DFT results

MgZnTe$_{2}$ [P$\bar{4}$m2] / HSE06 / optical permittivity ε$_{opt}$: 6.07 / refractive index (RI): 2.46 / birefringence δ: 0.024 / sub-gap reflectivity R: 0.179 / electronic part of the polarisability (α$_{el}$): 18.4 Å³ per formula unit
MoTe2 [P-6m2] / r2SCAN and r2SCAN+rVV10 / optical permittivity ε$_{opt}$: 15.2 / ionic dielectric constant: 1.09 / refractive index (RI): 3.90 / birefringence δ: 1.475 / sub-gap reflectivity R: 0.350 / electronic part of the polarisability (α$_{el}$): 15.4 Å³ per formula unit [lab value: MoTe2 (2H, P63/mmc): electronic permittivity = 20.3 (in the basal plane, infrared reflectivity), refractive index = 4.9 (single crystal, in the basal plane, 77 K, long-wavelength limit, n-type); MoTe2 (P63/mmc): size of the birefringence = 1.54 (roughly, negative, for light of 1,550 nm, by spectroscopic ellipsometry, on exfoliated multilayer flakes)]
LuAl3C3 [P63/mmc] / r2SCAN / optical permittivity ε$_{opt}$: 9.80 / refractive index (RI): 3.13 / birefringence δ: 0.104 / sub-gap reflectivity R: 0.266 / electronic part of the polarisability (α$_{el}$): 15.1 Å³ per formula unit / highest longitudinal-optic (LO) polar mode frequency: 847 cm-1
CdIn$_{4}$I$_{6}$ [P4/mnc] / HSE06 / optical permittivity ε$_{opt}$: 7.30 / refractive index (RI): 2.70 / birefringence δ: 0.064 / sub-gap reflectivity R: 0.211 / electronic part of the polarisability (α$_{el}$): 63.2 Å³ per formula unit